Computed values

| Formula | Space group | System | Theory | Calculated bandgap [eV] | measured |
|---|---|---|---|---|---|
| Cd5AuAg2 | Immm, no. 71 | - | HSE12s | 0.00 | - |
| ZnTe | I4/m | - | PBEsol | 1.14 | ZnTe (F-43m): band gap 2.26 eV |
| Sc3Sb2Se | P-3m1, no. 164 | - | r2SCAN | 0.00 | - |
| zinc-blende Si0.5Ge0.5 | - | uniaxial strain ∥ [001]: +2.4% | DD-RSH-CAM | 0.86 | Si0.5Ge0.5 (alloy, amorphous): optical gap 1.43 eV (film, hydrogenated a-Si,Ge:H, about 50 at.% Ge, magnetron sputtered, Tauc plot) |
| wurtzite magnesium monoxide | P63mc, no. 186 | - | r2SCAN | 4.23 | MgO (magnesia, Fm-3m): band gap 7.8 eV |
| RuPtP | F-43m, no. 216 | - | HSE12 | 0.00 | - |
| TeAsBr | P3m1, no. 156 | - | DD-r²SCANH | 1.52 | - |
| MnSnAl | P42/mmc, no. 131 | - | HSE12s | 0.00 | - |